Simulation summary

formula & space group & case & theory & remark & result & observed \\
\hline
Pd₂Tl₃ & P-3m1, No. 164 & - & PET-OMat-S (machine-learned potential) & - & lowest optical phonon at the zone centre (negative if imaginary) 48.75 cm⁻¹ & - \\
RuCoPbO6 & P312 & at 2 GPa & MACE-MPA-0 (machine-learned potential) & - & lowest optical phonon at the zone centre (negative if imaginary) 67.77 cm⁻¹ & - \\
MgLaAg₂ & R-3m, No. 166 & - & WC & - & volume 23.3 Å³/atom & - \\
AlB₄N₅ & I-4, No. 82 & - & LDA (VWN) & - & mean electron mass 0.41 m_e & - \\
SrZn₂P₂ & P-3m1, No. 164 & - & PBEsol+D3(BJ) & - & mean electron mass 0.32 m_e & - \\
CdLaLuSiO₆ & R3, No. 146 & - & WC & - & calculated smallest direct gap 3.768 eV & - \\
Mn₄Pd₄BiSb₃ & P-43m, No. 215 & - & HSE06 & - & calculated band gap 0.00 eV & - \\
CaGeTe₂ & R-3m, No. 166 & at 3 GPa & PBEsol & - & lowest optical phonon at the zone centre (negative if imaginary) 94.28 cm⁻¹; mean electronic relative permittivity 14.25; long-wavelength refractive index (mean over directions) 3.775 & - \\
MgAu₂Al & P6₃/mmc, No. 194 & - & r²SCAN+SOC & - & energy of formation -0.56 eV/atom & - \\
NaLiZnS₂ & P3m1, No. 156 & - & HSE06 & - & calculated smallest direct gap 3.122 eV & NaLiZnS2 (alloy, P-3m1): band gap 3.41 eV (UV-Vis transmission) \\
2H-silicon carbide & P6₃mc, No. 186 & - & Tersoff (force field) & - & lowest optical phonon at the zone centre (negative if imaginary) 344.2 cm⁻¹ & - \\
HfAlC₂ & P4/mmm, No. 123 & -2.4% uniaxial strain along [001] & HSE06 & - & density of states within about 0.2 eV of the Fermi level 0.509 states/eV per atom; mean Fermi velocity 4.878 10⁵ m/s; energy relative to the unstrained cell 7.913 meV/atom; uniaxial stress, positive in tension -9.141 GPa & - \\
Nb₄VGe & Amm2, No. 38 & - & BLYP & - & density of states within about 0.4 eV of the Fermi level 0.971 states/eV per atom & - \\
ordered Mg₀.₂Cd₀.₂Zn₀.₆Te & R3m, No. 160 & - & r²SCAN+rVV10 & - & mean electron mass 0.12 m_e & - \\
ordered Sc₂P₀.₅As₀.₅Bi & P2/m, No. 10 & - & rev-vdW-DF2 & - & volume 23.1 Å³/atom & - \\
MgPb4Te4Se & C2/m & - & PET-OMAD-S (machine-learned potential) & - & shear modulus (Hill average) 21.15 GPa; Young's modulus (Hill average) 54.48 GPa; highest zone-centre vibration of the computed cell 176.8 cm⁻¹; Poisson's ratio (Hill average) 0.288; longitudinal speed of sound in a polycrystal 3.022 km/s; transverse speed of sound in a polycrystal 1.649 km/s & - \\
NaAgGa2O4 & R-3m & 1 + 1 superlattice & LDA & - & energy of formation -1.66 eV/atom & - \\
In₃NbS₄ & I-43m, No. 217 & - & DD-r²SCANH+SOC & - & calculated smallest direct gap 2.766 eV & - \\
SrMg2H6 & P4/mmm & at 12 GPa & r2SCAN & - & volume 10.4 Å³/atom & - \\
HfCo₂Cu & P4/mmm, No. 123 & - & optPBE-vdW & without LO-TO splitting & top optical phonon 236 cm-1 & - \\
CsCdTlF4 & I4mm & - & r2SCAN & doubtful: two programs disagree under PBEsol; without LO-TO splitting & top optical phonon 410 cm-1 & - \\
Hf₂NbAlC₄ & Pmmm, No. 47 & - & PBEsol & - & density of states within about 0.2 eV of the Fermi level 0.140 states/eV per atom; shear modulus (Hill average) 171.4 GPa; Young's modulus (Hill average) 417.8 GPa; Poisson's ratio (Hill average) 0.219; longitudinal speed of sound in a polycrystal 7.053 km/s; transverse speed of sound in a polycrystal 4.232 km/s & - \\
Hg2AsI2 & P-1 & at 2 GPa & PET-MAD-S 1.6+D3(BJ) (machine-learned potential) & - & lowest optical phonon at the zone centre (negative if imaginary) 29.38 cm⁻¹ & - \\
Mg2CdZnO4 & R-3m & - & LDA (VWN) & - & mean electron mass 0.26 m_e & - \\
HfRhPtAl & I-4m2, No. 119 & - & PET-OMat-S (machine-learned potential) & - & shear modulus (Hill average) 37.95 GPa; Young's modulus (Hill average) 106.5 GPa; elastic constant C11 195.9 GPa; elastic constant C12 191.0 GPa; elastic constant C13 150.9 GPa; elastic constant C33 275.9 GPa & - \\
L12 Fe₃Ge & - & -3% uniaxial strain along [111] & HSE06 & - & net moment 2.13 μB/atom & unstrained Fe3Ge (Pm-3m): net moment 1.65 μB/atom (by magnetisation measurements) \\
W₂IrPt & Pmmm, No. 47 & - & PET-OMat-S (machine-learned potential) & - & energy of formation -0.25 eV/atom & - \\
CdSb₂ & Pna2₁, No. 33 & - & r2SCAN & - & hole mass (harmonic mean over directions) 0.381 m_e; highest zone-centre vibration of the computed cell 181.4 cm⁻¹ & - \\
GaBiSe2 & C2/m & - & HSE06 & - & calculated band gap 0.00 eV & - \\
MnNiSi₄ & P4/mmm, No. 123 & - & HSE06 & - & bulk modulus 187 GPa & - \\
YScIn₆ & P4/mmm, No. 123 & - & MACE-MPA-0 (machine-learned potential) & - & volume 24.4 Å³/atom & - \\
CrMo2Pt6Zn3 & Cmmm & - & HSE06 & not the ground state & density of states within about 0.4 eV of the Fermi level 0.299 states/eV per atom; spin polarisation near the Fermi level 19.41 %; largest spin moment on one atom 3.441 μB & - \\